Simulation summary

* Mg2SnGeO6 (R3), +1% uniaxial strain along [11-20]: PBE mean transverse strain -0.277 %
* Ca2TiSnO6 (Pmm2): rigid-ion Morse (force field) (remark: doubtful) bulk modulus 167 GPa
* MnSn2 (I4/mcm): LDA net moment 0.65 μB per atom
* LiScCoH5 (P4/nmm), -3% biaxial strain in the (001) plane: PBE (remark: without LO-TO splitting) top optical phonon 1854 cm⁻¹
* trigonal Rh3Mo2 (#164), at 15 GPa: PBEsol volume 13.7 Å³ per atom
* tetragonal Mn (manganese metal) (#139): PBEsol density of states within about 0.4 eV of the Fermi level 1.305 states/eV per atom, largest spin moment on one atom 1.199 μB [experiment: Mn (α, I-43m): ordered moment = 2.32 μB (for Mn, site I, noncollinear antiferromagnetic state, Freeman-Watson form factor, neutron diffraction)]
* orthorhombic TaTiGe2Si2 (#22): TPSS volume 15.0 Å³ per atom
* MoS2 (molybdenum disulphide), 2D slab, +3% biaxial strain in its plane: PBE ionization potential 5.75 eV
* cubic Ir4TaTi (#216): MACE-MPA-0 (machine-learned potential) lowest optical phonon at the zone centre (negative if imaginary) -90.64 cm⁻¹
* Hf2TiGeO8 (Cm): r²SCAN volume 12.9 Å³ per atom
* monoclinic TaHf2C3 (#12), C2/m order with 44% unlike pairs: PBEsol density of states within about 0.4 eV of the Fermi level 0.226 states/eV per atom, energy relative to the C2/m order with 50% unlike pairs -7.403 meV/atom
* monoclinic Cu4Ag (#12), +1% biaxial strain in the (100) plane: PBEsol density of states within about 0.2 eV of the Fermi level 0.299 states/eV per atom, energy relative to the unstrained cell 0.945 meV/atom, mean in-plane stress, positive in tension 1.347 GPa
* Ni3Au (Pm-3m): revPBE volume 12.9 Å³ per atom
* hexagonal AlV6SiC4 (#187): LDA density of states within about 0.4 eV of the Fermi level 0.565 states/eV per atom
* B20 manganese monosilicide, +1% biaxial strain in the (001) plane: PBE net moment 0.49 μB per atom [experiment: unstrained MnSi (cubic B20, P213): saturation moment per atom = 0.2 μB (single crystal, SQUID magnetometry)]
* wurtzite magnesia (#186), -3% biaxial strain in the (11-20) plane: rigid-ion Morse (force field) (remark: without LO-TO splitting) top optical phonon 611 cm⁻¹ [experiment: unstrained MgO (rocksalt, Fm-3m): highest zone-centre phonon = 396 cm⁻¹ (single crystal, 300 K, infrared spectroscopic ellipsometry)]
* half-Heusler SnAuMg: PET-MAD-S 1.6 (machine-learned potential) (remark: without LO-TO splitting) top optical phonon 213 cm⁻¹
* monoclinic ordered In0.75Ga0.25Se0.625S0.375 (#6), -0.8% biaxial strain in the (001) plane: HSE06@PBE theoretical smallest direct gap 1.404 eV
* hexagonal V2ScN2Br (#187): PW91 density of states within about 0.2 eV of the Fermi level 0.756 states/eV per atom, shear modulus (Hill average) 58.87 GPa, Young's modulus (Hill average) 155.8 GPa, elastic constant C11 265.1 GPa, elastic constant C12 56.25 GPa, elastic constant C13 82.98 GPa
* tetragonal Zr6Ba2BCl17 (#87), at 1.5 GPa: MACE-MPA-0+D3(BJ) (machine-learned potential) volume 23.9 Å³ per atom [experiment: Zr6Ba2BCl17 (I4/m) at ambient pressure: volume = 25.01 Å³/atom (diffraction)]
* rhombohedral GaZn2CuSe4 (#160), +2% biaxial strain in the (0001) plane, other dimensions held: r²SCAN mean distance to the nearest neighbour 2.427 Å, shortest distance from Se to its first shell of neighbours 2.389 Å, longest distance from Se to its first shell of neighbours 2.743 Å
* trigonal ordered AlTe0.5Se0.25S0.25 (#156), -1.6% biaxial strain in the (0001) plane: PBE+D3(BJ) lattice constant a 3.798 Å, lattice constant c 16.64 Å, density 3.788 g/cm³, mean distance to the nearest neighbour 2.504 Å, shortest distance from Se to its first shell of neighbours 2.472 Å, longest distance from Se to its first shell of neighbours 2.472 Å
* hexagonal PbGe (#186): PET-OMAD-S (machine-learned potential) volume 31.7 Å³ per atom
* filled skutterudite Fe4LaP12, +1.5% biaxial strain in the (001) plane: PBEsol energy relative to the unstrained cell 7.402 meV/atom, mean in-plane stress, positive in tension 5.616 GPa